Computed values

* SbB5P6 [Cm]: PBE D_calc 3.506 g/cm³, average nearest-neighbour interatomic distance 1.995 Å, length of lattice vector a 20.73 Å, b-axis length 3.196 Å, lattice parameter c 5.306 Å, conventional-cell β 103.0 degrees
* Ti4Nb4Si5Ge3 [Pm]: PBEsol density of states within about 0.4 eV of the Fermi energy 0.551 states/eV per atom
* InSbSeTe2, freestanding sheet, constrained to the BiSbSeTe2 lattice: PET-OMat-S (machine-learned potential) (remark: without LO-TO splitting) highest-frequency Γ mode without LO–TO splitting 166 cm⁻¹
* MoSeTe, freestanding sheet: HSE06@PBE calculated Eg^dir 1.663 eV
* SnMoS2Te2 [P3m1]: rev-vdW-DF2 length of lattice vector a 3.241 Å, lattice parameter c 15.44 Å, D_calc 6.313 g/cm³, average nearest-neighbour interatomic distance 2.839 Å
* In4NAs3 [R3m], biaxially strained by +1.2% in the (10-10) plane: LDA lattice parameter c 40.80 Å, D_calc 5.957 g/cm³, average nearest-neighbour interatomic distance 2.432 Å, minimum distance from N to its nearest neighbors 2.145 Å, distance from N to its farthest first-shell neighbor 2.422 Å, strain perpendicular to the (10-10) plane -1.150 %
* 4H-SiC [P63mc], -1.2% biaxial strain in the (0001) plane: PBE mean atomic volume 10 Å3/atom [measured: unstrained SiC (24-layer polytype, R3m): volume 10.37 Å³/atom (diffraction)]
* lead monoselenide, freestanding sheet: PET-OMAD-S (machine-learned potential) (remark: without LO-TO splitting) highest-frequency Γ mode without LO–TO splitting 163 cm⁻¹
* Hf5SiN8 [R-3m]: PBEsol (remark: doubtful) hole eff. mass (directional harmonic avg.) 0.606 m_0
* tellurium(I) iodide, freestanding sheet, biaxial strain ε∥ = +0.75%: PBEsol hole eff. mass (directional harmonic avg.) 1.036 m_0, strain energy per atom 0.358 meV atom⁻¹, mean in-plane 2D stress (positive = tensile) 0.181 N/m
* RbP2BiSe6 [P21]: PBE (remark: doubtful) electron band mass 1.52 m_0
* TiSn3S6Se2 [Cm]: MACE-MPA-0 (machine-learned potential) lowest optical-branch frequency at the BZ center (negative for an imaginary mode) 46.86 cm⁻¹